With r²SCAN+rVV10, we obtain for La4Mn3RuSi4 (space group #115) a theoretical band gap of 0.00 eV.
With HSE06, we obtain for ZrPtSn (space group F-43m) a theoretical band gap of 1.32 eV.
With GW (G0W0 from r²SCAN), we obtain for Ca3Ga3N5 (space group #2) (start: r²SCAN) a theoretical band gap of 3.12 eV.
With HSE06, we obtain for LaCuOTe (space group P4/nmm) a theoretical band gap of 2.21 eV. In experiments on it, the band gap is 2.31 eV (293 K, optical absorption edge).